According to LAK, the (010) surface plane of orthorhombic ordered InP0.5As0.5 in #26 (21.9 Å film) has a VBM depth below vacuum of 5.19 eV.

At the PBEsol+DMFT level, trigonal Ba5Cr5O14 in #164 (remark: not the ground state) shows a maximum dynamically screened moment of a d shell in the paramagnetic state of 2.715 μ_B and an instantaneous d-shell moment (maximum over sites) of 2.916 μ_B.

At the r²SCAN+D3(BJ)-ATM level, S substituting for Se in tetragonal Zn3Se2Te in #119 (1 in 10) shows a substitution energy of -0.27 eV.

According to r²SCAN+SOC, Zr substituting for Ta (site 2 of 4) in trigonal Ta4V5WC5 in #156 (8.33% Zr) has a density of electronic states g(E) within roughly 0.4 eV on either side of the Fermi level of 0.439 states/eV per atom.

At the SG4 level, the (100) surface plane of monoclinic Nb2S in #12 (20.4 Å film) shows a work function of 3.84 eV.

At the r²SCAN level, Al substituting for B (site 1 of 6) in orthorhombic B8N3P4As in #25 (1 in 32) shows a computed largest eigenvalue gap in the neighborhood of the Fermi level of 0.213 eV and a computed HOMO-LUMO gap of 0.213 eV.

At the MACE-MPA-0+D3(BJ) (machine-learned potential) level, tetragonal RbK2OsO4 in #119 shows a formation energy of -1.57 eV atom⁻¹.

At the GGA-PBEsol level, the (11-20) surface of SrLaTeSe in R3m (6.6 Å film) shows a density of electronic states g(E) within roughly 0.2 eV on either side of the Fermi level of 0.574 states/eV per atom.

According to r²SCAN, a neutral native Ir interstitial in tetragonal Zr2Ir in #140 (24-atom cell) has a density of electronic states g(E) within roughly 0.4 eV on either side of the Fermi level of 0.887 states/eV per atom.

According to PET-MAD-S 1.6 (machine-learned potential), orthorhombic Sn2PbMg2Se2Te3 in #71 has a cell volume per atom of 28.5 Å³/atom.

According to r²SCAN, monoclinic BaSrCaPbSe4 in #10 (remark: doubtful) has a conduction-band effective mass of 0.46 m_0.

According to r²SCAN, tetragonal Cr2Rh3Zn in #123 has a cell volume per atom of 13.5 Å³/atom.

At the LDA level, Mn substituting for Co (next to 4 Co and 4 Ir) in cubic IrCo2Ga in #216 (25% Mn) shows a density of electronic states g(E) within roughly 0.4 eV on either side of the Fermi level of 0.910 states/eV per atom, a spin polarization near the Fermi level of -17.11 %, a net magnetic moment of the simulation cell (spin only) of 7.526 μ_B and a maximum local spin moment of 2.894 μ_B.

At the PET-OMat-S (machine-learned potential) level, KFeO3 in R-3m shows a cell volume per atom of 14.3 Å³/atom.

According to GGA-PBEsol, a neutral Se vacancy in a sheet of Nb3Se2 (45-atom cell) has a work function of 4.00 eV.

According to HSE, a neutral H interstitial in Ba3Mg2Al7 in C2/m (36-atom cell) has a density of electronic states g(E) within roughly 0.4 eV on either side of the Fermi level of 0.371 states/eV per atom.

According to PBEsol+DMFT, the (101) surface plane of tetragonal Fe2AgAl3 in #123 (10.9 Å film) has a maximum dynamically screened moment of a d shell in the paramagnetic state of 2.183 μ_B and an instantaneous d-shell moment (maximum over sites) of 2.474 μ_B.

According to r²SCAN, the (010) surface plane of orthorhombic MoPd2Si3 in #26 (18.3 Å film) has a surface energy σ of 2.60 J/m^2.

At the PET-MAD-S 1.6 (machine-learned potential) level, the (100) surface plane of monoclinic Zr2PtGe2 in #12 (8.9 Å film) shows a surface energy σ of 1.83 J/m^2.

At the PET-OMat-S+D3(BJ) (machine-learned potential) level, Hg substituting for Zn in tetragonal zinc carbodiimide (ZnCN2) in #122 (1 in 12) shows a substitution energy of 2.23 eV.

Measurements on undoped SrNb2O6 (P21/c) find a band gap of 4.18 eV (powder, UV-vis diffuse reflectance absorption edge). At the GW (G0W0@r²SCAN) level, S substituting for O (site 1 of 3) in monoclinic strontium metaniobate (SrNb2O6) in #12 (1 in 18) shows a computed largest eigenvalue gap in the neighborhood of the Fermi level of 4.737 eV and a computed HOMO-LUMO gap of 4.737 eV.

At the HSE level, monoclinic Ba3LaO4 in #12 shows a density of electronic states g(E) within roughly 0.2 eV on either side of the Fermi level of 0.209 states/eV per atom.

According to PET-OMat-S (machine-learned potential), a neutral Si-on-Ge antisite in tetragonal CaIr2SiGe in #107 (25-atom cell, from the pure elements) has a defect formation enthalpy ΔH_f of -0.64 eV.

At the GGA-PBEsol level, La substituting for U in orthorhombic URuSi in #62 (1 in 8) (remark: doubtful: the cells may be in different spin or electronic states, so their differences needn't come from the stated change) shows a substitution energy of -0.34 eV.

At the MACE-MPA-0 (machine-learned potential) level, tetragonal Ac4O4BrCl3 in #107 shows a K_0 of 63 GPa.

At the r²SCAN level, Zr substituting for Y in tetragonal Y2Pd9Te in #123 (1 in 4) shows an a-axis lattice constant of 4.061 Å, a c lattice constant of 12.24 Å, an average distance from the dopant site to its 12 nearest neighbors of 2.838 Å and a relative change in volume per atom of -1.042 %.

At the r²SCAN level, Ru substituting for Rh in monoclinic Mn3Rh2Se8 in #12 (1 in 4) (remark: not the ground state; doubtful) shows a substitution energy of 0.71 eV.

According to HLE17, Ta substituting for W in CaWO4 in I41/amd (1 in 6) has a net magnetic moment of the simulation cell (spin only) of 1.004 μ_B and a maximum local spin moment of 0.237 μ_B.

According to SOGGA, Zr substituting for Ba in Ba2LaTaO6 in R-3 (1 in 8) has a substitution energy of 2.95 eV.

At the HSE12s level, Te substituting for S in hexagonal titanium monosulphide (TiS) in #187 (1 in 27) shows a density of electronic states g(E) within roughly 0.4 eV on either side of the Fermi level of 0.142 states/eV per atom.

As measured, PdSe2 (puckered pentagonal layered, Pbca) has a work function of 4.88 eV (film, 20 layers, Kelvin probe force microscopy). At the LDA level, the (001) surface plane of pyrite-type palladium diselenide (9.3 Å film) shows a work function of 5.21 eV.

According to r²SCAN, Cu substituting for Ni in cubic Y2NiZn in #225 (25% Cu) has a density of electronic states g(E) within roughly 0.4 eV on either side of the Fermi level of 0.670 states/eV per atom.